Computed values

According to MACE-MPA-0 (machine-learned potential), a trigonal HgZnSSe(112̄0) slab [P3m1, trigonal] (4.1 Å film) has a surface energy γ of 0.1 J/m^2.
According to HSE06, an ultrathin sheet of Hf₂Zr₂S₄TeSe₃ has an ionization potential (IP) of 6.0 eV.
According to PBE, MgCd2ZnS4 [Amm2] has an average electron effective mass of 0.19 m0.
At the HSEsol level, monoclinic IrCoSi₂ [P2₁, monoclinic] shows a computed energy gap of 0.0 eV.
At the PBEsol level, Sb substituting for S in MgIn2S4 [I41/amd] (1 in 16) shows a computed largest Eg near the Fermi energy of 0.371 eV and a computed energy of the lowest unoccupied state relative to the highest occupied state of 0.000 eV.
At the HSE03 level, the (010) facet of orthorhombic TiSiO₄ (titanium orthosilicate) [Cmmm, orthorhombic] (12.6 Å film) shows a computed energy gap of 2.3 eV.
At the vdW-DF-C09 level, monoclinic Ta₂TiVSe₈ [C2/m, monoclinic] shows a magnetic moment per atom of 0.2 μ_B/atom.
At the r²SCAN+rVV10 level, a trigonal ZrTi₂N₃(101̄0) slab [P3̄m1, trigonal] (8.0 Å film) (remark: doubtful: it includes the strain energy of another functional's geometry) shows a surface energy γ of 3.0 J/m^2.
According to PBEsol, an ultrathin sheet of Pt₄Te₃SSe₄ (remark: doubtful) has an ionization potential (IP) of 5.1 eV.
According to PBE, bromine at the tellurium position (Br_{Te}) in tetragonal ZrGeTe [P4/nmm, tetragonal] (1 in 8) has a substitutional energy of 0.0 eV.
According to PET-OMAD-S (machine-learned potential), a neutral S vacancy (next to 3 Sn) in TiSn3S8 [R-3m] (24-atom cell, from the pure elements) has a formation enthalpy of 1.3 eV.
At the PBE level, the (100) surface of In3Al2P5 [I-4m2] (6.1 Å film) shows a conduction band minimum below the vacuum level of 4.9 eV.
At the revPBE+D3(BJ) level, a neutral nitrogen vacancy (V_{N}) (next to 6 Al) in cubic Al₃InN₄ [Pm3̄m, cubic] (32-atom cell, from the pure elements) (remark: doubtful: it includes the strain energy of another functional's geometry) shows a formation enthalpy of 5.9 eV.
According to PBE, a monoclinic Mo₂CoS₄(110) slab [C2/m, monoclinic] (9.2 Å film) has a surface energy γ of 0.8 J/m^2.
According to PBEsol, carbon at the nitrogen position (C_{N}) in orthorhombic HfAlN [Pmn2₁, orthorhombic] (25% C) has a unit-cell parameter a of 3.100 angstrom, a unit-cell edge length b of 5.026 angstrom, a c of 5.020 angstrom, an average nearest-neighbor distance at the 3-coordinate dopant site of 2.003 angstrom and a ΔV_atom/V_atom of 0.192 %.
According to PBE, rhombohedral Sn₂SbBr [R3̄m, rhombohedral] has an atomic volume of 32 Å³ per atom.
According to r2SCAN, tetragonal Ge₃Sn [P4̄m2, tetragonal] has a DOS within ~0.4 eV of EF of 0.049 states/eV per atom.
According to LAK, cubic AlSb (aluminum antimonide) [F4̄3m, cubic] (remark: doubtful: it includes the strain energy of another functional's geometry) has an enthalpy of formation of -0.2 eV/atom. As measured, AlSb (F-43m) has a formation enthalpy of -12.44 kcal/mol (sphalerite, 298 K, extrapolated from 800 K with constant ΔCp, solid-electrolyte emf).
At the vdW-DF-C09 level, a neutral W vacancy (site 1 of 3) in W3MoSe8 [Pmm2] (24-atom cell, from the pure elements) (remark: doubtful: it includes the strain energy of another functional's geometry) shows a formation enthalpy of 4.7 eV.
At the HSE06@PBE level, rhombohedral GaS (gallium(II) sulfide) [R3̄m, rhombohedral] shows a computed energy gap of 2.2 eV. When GaS (3-layer polytype, R-3m) is measured, the band gap is 2.55 eV (film, room-temperature photoluminescence).
At the PBE level, silicon at the bismuth position (Si_{Bi}) in a sheet of BiTeI (bismuth telluroiodide) (under +0.75% of biaxial strain in its plane, 25% Si) (remark: doubtful) shows a conduction band minimum below the vacuum level of 5.0 eV.
According to SevenNet-l3i5 (machine-learned potential), BaSr5GaBiO2 [P4/mmm] has an enthalpy of formation of -1.4 eV/atom.
According to r2SCAN, trigonal Pt₂HgTe₃ [P3̄m1, trigonal] has an atomic volume of 25 Å³ per atom.
At the revPBE+D3(BJ) level, neutral antisite gallium on the antimony sublattice (Ga_{Sb}) (next to 1 Ga and 3 In) in CuPt-ordered InGaSb₂ [R3m, rhombohedral] (28-atom cell) (remark: doubtful) shows a total spin moment ms of the cell of 0.249 Bohr magnetons and a max. atomic spin moment ms of 0.029 Bohr magnetons.